First-principles data

Crystal  Symmetry  Case  Theory  Remark  Result  lab value
IrCuAl₂ (110)  P4/mmm, no. 123  6.3 Å thick layer  PBEsol  -  electronic DOS in a window of about ±0.2 eV centered on the Fermi energy 0.418 states/eV per atom  -
HfZrTiN₃  Imm2, no. 44  -  PBE  -  lattice constant a 3.169 Å; b lattice parameter 4.478 Å; unit-cell parameter c 9.496 Å; mass density 8.864 g/cm³; mean NN distance 2.211 Å; separation of the closest pair of atoms 2.197 Å  -
Pt₄Tl₂Bi₃I₃  Cm, no. 8  2D sheet, 2-layer-thick film  LDA  doubtful  VBM depth below vacuum 4.7 eV  -
hexagonal close-packed Pd (101̄0)  -  14.4 Å thick layer  PBE  -  specific surface energy 1.3 J/m2  Pd (fcc, Fm-3m): mean surface energy 2.1 J/m²
rhombohedral Bi₂Se₃  R3̄m, no. 166  -  PET-MAD-S 1.6 (machine-learned potential)  doubtful: it includes the strain energy of another functional's geometry  formation enthalpy -0.4 eV atom⁻¹  formation enthalpy -140.2 kJ/mol
BaTiO₃  Pm, no. 6  neutral oxygen vacancy (next to 2 Ti), cell size N_atoms = 30  PBE  doubtful: the moment doesn't fit the electron count, so bands are partly filled on this k-mesh  total spin moment per cell 1.316 μ_B; largest on-site spin moment 0.282 μ_B  -
gamma-GaSe  -  2D sheet, 3-layer-thick film  PBE+D3(BJ)  -  cleavage energy 0.3 J/m2  -
SnSi7C8  Pm  neutral Si vacancy (site 4 of 7), 32-atom cell  r2SCAN  doubtful: the moment doesn't fit the electron count, so bands are partly filled on this k-mesh  total spin moment per cell 1.01 μ_B; largest on-site spin moment 0.386 μ_B  -
hexagonal-diamond Ge (0001)  P6₃/mmc, no. 194  H-passivated thin film, t = 16.8 Å  rSCAN  -  EA 4.3 eV  -
1T-HfSe₂  -  2D sheet, 2-layer-thick film  PBE  -  EA 5.1 eV  -
CuAu-type NaBi  -  -  SevenNet-l3i5 (machine-learned potential)  -  formation enthalpy -0.3 eV atom⁻¹  formation enthalpy -63.5 kJ/mol (powder)
RhCo₂  P3̄m1, no. 164  -  PBE  -  formation enthalpy 0.1 eV atom⁻¹  -
Al  -  (0001)-oriented film, ~12 Å thick, outermost Al replaced by Co  PBE  -  mean NN distance 2.491 Å; vertical height h between the lowest and highest atoms 8.204 Å; distance from a substituted site to the nearest host atom in the film 2.404 Å  -
HfCoIrSi₂ (110)  Cmme, no. 67  4.8 Å thick layer  PBEsol  -  specific surface energy 2.2 J/m2  -
Sr₂TiSnO₆  I4/m, no. 87  gallium atom occupying a tin lattice site, 1 out of 4  RPBE  doubtful: it includes the strain energy of another functional's geometry  substitution energy E_sub 0.7 eV  -
ZrTa₅C₆ (100)  C2/m, no. 12  9.6 Å thick layer  r2SCAN  -  work function Φ 4.1 eV  -